First-principles data

compound & space group & functional & average volume per atom [Å³/atom] & experimental value \\
\hline
Zr6PdC4 & Cmcm & r2SCAN & 15 & - \\
Li3NdTb2Se6 & C2/m & r2SCAN & 24 & - \\
AuYTe2 & Cm, No. 8 & r2SCAN+rVV10 & 29 & - \\
Cr3GaNa3O8 & R-3m, No. 166 & r2SCAN+U & 11 & - \\
Cu2ZrGe & Cmcm & r2SCAN & 15 & - \\
1T-TiTe2 & P-3m1, No. 164 & r2SCAN+rVV10 & 27 & volume 26.76 Å³/atom (diffraction) \\
YBrCl2 & C2/m, No. 12 & r2SCAN+rVV10 & 31 & - \\
InLa6Ge2 & Immm, No. 71 & r2SCAN & 32 & - \\
Tl2CaSnCl6 & R3 & r2SCAN+rVV10 & 30 & - \\
Al9Rh3Mg2 & C2/c, No. 15 & r2SCAN & 16 & - \\
AlBa2Te3O12 & R-3m, No. 166 & r2SCAN & 14 & - \\
In4Pt2RhBa & R-3m, No. 166 & r2SCAN & 23 & - \\